DFT results

- PtSi2 on Si, type A, doped to 2.5 × 10²⁰ cm⁻³: r²SCAN electron Schottky barrier 0.641 eV, depth of the Fermi energy within the bands of the slab itself 0.00 eV, log10 of the n-type specific contact resistivity -8.40 Ω cm², log10 of the p-type contact resistance-area product -8.98 Ω cm²
- PtSmP (P-6m2): r²SCAN cell volume per atom 19.8 Å³/atom
- GdBC (P-6m2), face: (0 0 1): PBE, with faces that a learned potential relaxed and DFT didn't E_f (5 nm NP, from slabs relaxed by MLIP, not DFT) -0.152 eV/atom
- trirutile zinc antimonate: HSE calculated direct gap Eg^dir 2.84 eV; vs lab value: band gap = 3.31 eV (single crystal, 295 K, UV-vis absorption edge)
- scandium aluminate (P63/mmc): r²SCAN ρ_calc 3.85 g/cm3, energy relative to the most stable decomposition products 23 meV per atom, crystal binding energy relative to isolated atoms 6.79 eV/atom; vs lab value: ScAlO3 (perovskite, Pnma): density = 4.28 g/cm³
- lithium aluminum nitride (Ia-3): r²SCAN ρ_calc 2.41 g/cm3, energy relative to the most stable decomposition products -154 meV per atom, crystal binding energy relative to isolated atoms 3.98 eV/atom; vs lab value: density = 2.33 g/cm³ (antifluorite type)
- USiAs (P21/m): r²SCAN ρ_calc 8.99 g/cm3, energy relative to the most stable decomposition products 212 meV per atom, crystal binding energy relative to isolated atoms 4.92 eV/atom, DOS at EF 0.79 per eV per atom
- ⅓ Cl + ⅓ F + ⅓ H on diamond (111) at +2% strain: HSE IP 6.79 eV, electron affinity 1.60 eV